MgAl2O4 spinel (Fd-3m), +1.2% uniaxial strain along [111] by PBEsol -> volume per atom 9.6 Å3/atom [lab value: unstrained MgAl2O4 (Fd-3m): volume 9.45 Å³/atom (diffraction)]
tetragonal PbCdSe₂ (P4̄m2) by r²SCAN -> volume per atom 33.9 Å3/atom
NaLiZnO2 (P3m1) by WC -> volume per atom 10.8 Å3/atom
rhombohedral ordered Ga₀.₅Al₀.₅BN₂ (R3m), (0001) plane strained biaxially by +1% by LAK -> volume per atom 8.7 Å3/atom
A15 Nb₃Si by PET-MAD-S 1.6 (machine-learned potential) -> volume per atom 16.7 Å3/atom [lab value: Nb3Si (Pm-3m): volume 18.79 Å³/atom (diffraction)]
rhombohedral Sc₄Ir₂Pt (R3̄m) by LDA -> volume per atom 17.8 Å3/atom
Rb2SeCl4Br2 (I4/mmm) by PET-MAD-S 1.6 (machine-learned potential) -> volume per atom 30.3 Å3/atom
hexagonal ScMoC₂ (P6₃/mmc) by r²SCAN -> volume per atom 11.1 Å3/atom